Simulation summary

At the optB88-vdW level, a Sb dopant on a Si site (site 1 of 2) in ordered Ge0.25Si0.75O2 (C2, #5) (1 in 12) (remark: doubtful: it includes the strain energy of another functional's geometry) shows a ΔE_sub of 6.94 eV.

At the r2SCAN+rVV10 level, a neutral Cd vacancy (site 2 of 2) in MgCd2Zn3O6 (Cm) (36-atom cell) shows a M_tot per cell of 2 μ_B and a max. atomic spin moment ms of 0.326 μ_B.

At the r2SCAN level, PtTe(10-10) surface (P63/mmc, #194) (7.3 Å film) shows a work function Φ of 4.65 eV.

According to PBE, Ge2N2O (Cmc21, #36) has an atomic volume of 14.4 Å3/atom. Experiment gives it a volume of 13.68 Å³/atom (diffraction).

At the PBE level, the neutral B self-interstitial in beta-iron monoboride (Pnma, #62) (32-atom cell, Fe-rich) shows an energy of formation of 3.41 eV.

According to PBEsol, a neutral vacancy on the Ag sublattice (next to 8 Ag, 2 Al and 2 Cu) in Ag7AlCu6 (Pm, #6) (28-atom cell, from the pure elements) has an energy of formation of 0.81 eV.

At the AM05 level, CrN2Ti (P-6, #174) shows a magnetic moment per atom of 0.00 μB per atom.

According to PBEsol, the (100) surface of rutile CrO2 (P42/mnm) (8.8 Å film) has a mean density of states in a window of roughly ±0.2 eV centred on EF of 0.373 states/eV per atom, a spin polarization ratio near the Fermi energy of 99.88 % and a max. atomic spin moment ms of 2.212 μ_B.

At the PBE level, ClHf2PSi2 (P4mm, #99) shows an atomic volume of 17.2 Å3/atom.

At the r2SCAN+SOC level, ordered Si0.5Ge0.5(11-20) surface (P3m1, #156) (8.0 Å film, hydrogen-capped) (remark: doubtful: it includes the strain energy of another functional's geometry) shows a surface energy γ relative to the bulk crystal and gas-phase H2 of 0.224 J/m2.

At the optB88-vdW level, a neutral vacancy on the Si sublattice in beta-silicon nitride (28-atom cell, Si-rich) (remark: doubtful: it includes the strain energy of another functional's geometry) shows an energy of formation of 11.56 eV.

At the PBEsol level, ordered CuIn0.5Ga0.5O2 (P-3m1, #164) shows a calculated band gap Eg of 0.46 eV.

At the r2SCAN+SOC level, a neutral N-on-C antisite in CNTaTi (R3m, #160) (28-atom cell, from the pure elements) (remark: doubtful: it includes the strain energy of another functional's geometry) shows an energy of formation of -1.04 eV.

At the PBE+D3 level, a sheet of α-SnO (P4/nmm) (4 layers) shows a calculated band gap Eg of 0.47 eV. As measured, SnO (P4/nmm) has an optical gap of 4.2 eV (nanostructure, 1 layer, electron energy-loss onset).

At the PBE level, Fe6Co4NiPt (C2/m) (remark: doubtful: the cell and its end members may not have kept one structure) shows an energy relative to the composition-weighted average of Fe3Co2Ni and Fe3Co2Pt in their Cmmm forms of 5.277 meV/atom.

At the LAK level, the (010) facet of AgCuS (silver copper sulfide) (Cmcm, #63) (3.4 Å film) shows an electron affinity of 3.78 eV.

At the RPBE level, IrO4Ti(010) surface (Cmmm, #65) (9.7 Å film) (remark: doubtful: it includes the strain energy of another functional's geometry) shows a surface energy of 0.70 J/m2.

At the vdW-DF-C09 level, GaN5Sc3Y (Cmcm, #63) (remark: doubtful: the gap is so narrow that the bands may be crossed or inverted) shows a calculated band gap Eg of 0.10 eV.

At the PBEsol level, N3V2(10-10) surface (P-3m1, #164) (9.6 Å film) shows a mean distance to the closest neighbouring atom of 1.698 Å, a film thickness (nucleus to nucleus) of 8.306 Å and a shortest interatomic distance of 1.286 Å.

At the PBEsol level, a Co dopant on a Ni site (14-fold site) in B6Mg3Ni20 (Fm-3m, #225) (1 in 20) shows a ΔE_sub of 0.40 eV.

At the PBE level, a substitutional Ag dopant in fcc nickel (1 in 27) shows a ΔE_sub of 1.22 eV.

At the LAK level, AsGa5N2PSb (Cm, #8) (remark: doubtful: it includes the strain energy of another functional's geometry) shows an energy relative to the composition-weighted average of Ga5N2PAs2 and Ga5N2PSb2 in their Cm forms of -0.455 meV/atom.

According to MACE-MPA-0 (machine-learned potential), ordered Zr0.5Ti0.5O2(010) surface (Pc, #7) (15.0 Å film) has a surface energy of 1.21 J/m2.

At the WC level, the neutral Co self-interstitial in CoNiSi4 (R-3m, #166) (24-atom cell) shows a mean density of states in a window of roughly ±0.4 eV centred on EF of 0.217 states/eV per atom.

At the PBE level, B2CoFe (Pmn21, #31) shows a cell parameter a of 2.991 Å, a unit-cell parameter b of 5.318 Å, a c of 3.956 Å, a ρ_calc of 7.199 g/cm3, a mean distance to the closest neighbouring atom of 1.959 Å and a shortest interatomic distance of 1.810 Å.

According to PBE, a two-dimensional crystal of Ge6STe5 has an electron affinity of 3.36 eV.

At the PBE+D3 level, corundum-type gallium(III) oxide(10-11) surface (8.4 Å film) (remark: doubtful: it includes the strain energy of another functional's geometry) shows a surface energy of 1.44 J/m2.

According to optB88-vdW, Cu substituting for Zn in C15 HfZn2 (Fd-3m) (25% Cu) has a mean density of states in a window of roughly ±0.4 eV centred on EF of 0.988 states/eV per atom.

At the PBEsol level, CaMo2O8Pb (I-4, #82) shows a Voigt–Reuss–Hill shear modulus of 30.69 GPa, a Young's modulus (Voigt–Reuss–Hill average) of 81.26 GPa, a second-order elastic constant C11 of 125.9 GPa and a second-order elastic constant C12 of 64.74 GPa.

At the vdW-DF-cx level, Al4As3N (Pm-3m, #221) (remark: doubtful: it includes the strain energy of another functional's geometry) shows an energy relative to the composition-weighted average of AlN and AlAs in their Fm-3m forms of 503.1 meV/atom.

At the r2SCAN level, ordered Sc0.25Al0.25In0.5N (P2/m, #10) (under -1% of biaxial strain in the (001) plane (on the ordered crystal's own axes)) shows a calculated largest spacing between adjacent energy levels near the Fermi level of 1.467 eV and a calculated energy gap between occupied and unoccupied states of 1.467 eV.

At the PBEsol level, polar orthorhombic zirconium dioxide(100) surface (10.5 Å film) (remark: doubtful: the cells may differ in a second way, such as a distortion that only some of them made, so their differences needn't come from the stated change) shows a surface energy of 1.40 J/m2. When ZrO2 (monoclinic, P21/c) is measured, the mean surface energy is 1.9 J/m² (surface enthalpy, derived from calorimetric data).